CrMo4 (R-3m) by PET-OMat-S (machine-learned potential) → energy of formation 0.06 eV per atom
ScBr2I (C2/m, #12) by HISS → theoretical band gap 0.92 eV
YNi3Ag2 (P6/mmm, #191) by SevenNet-l3i5 (machine-learned potential) → lowest optical phonon at the zone centre (negative if imaginary) -49.11 cm⁻¹
KNO2 (Cm, #8) by PBEsol → volume 18.3 Å³ per atom [observed: volume = 18.41 Å³/atom (diffraction)]
YAgSeS (P3m1), 1 + 1 superlattice by SCAN → theoretical band gap 2.21 eV
MgCN2 (R-3m, #166), uniaxial strain ε = +1% along [0001] by HSE06 → lattice constant a 3.261 Å, lattice constant c 14.24 Å, density 2.443 g/cm³, mean distance to the nearest neighbour 1.469 Å, shortest distance from C to its first shell of neighbours 1.223 Å, longest distance from C to its first shell of neighbours 1.223 Å [observed: unstrained MgCN2 (R-3m): a = 3.273, c = 14.128 Å (powder X-ray diffraction)]
IrO2 (P4_2/mnm, #136), uniaxial strain ε = -1% along [100] by revTPSS → volume 10.8 Å³ per atom [observed: unstrained IrO2 (P42/mnm): volume = 10.68 Å³/atom (diffraction)]
TlInBi2O8 (C2/m, #12) by r2SCAN (remark: doubtful) → hole mass (harmonic mean over directions) 2.275 m_e